compound, symmetry, case, experimental value, method, result
Sn7Si5, Pm, "P substituting for Si (site 4 of 5), 1 in 10", -, r2SCAN meta-GGA, "lattice parameter a 7.516 Å; b 4.316 Å; c-axis lattice parameter 10.52 Å; doped-site bond distance d_avg, averaged over the 4 nearest neighbours 2.591 Å; ΔV_atom/V_atom 0.370 %"
orthorhombic Cu2ZnSiS4, -, "I-on-S substitution (site 1 of 3), 12.5% I", -, HSE06 hybrid DFT, "lattice parameter a 7.404 Å; b 6.802 Å; c-axis lattice parameter 6.273 Å; doped-site bond distance d_avg, averaged over the 4 nearest neighbours 2.746 Å; ΔV_atom/V_atom 7.679 %"
AuCuF6, R-3, -, -, r2SCAN meta-GGA, lattice parameter a 5.260 Å
Cu2CdSnTe4, I-42m, -, a = 6.2 Å, r2SCAN meta-GGA, lattice parameter a 6.254 Å; c-axis lattice parameter 12.38 Å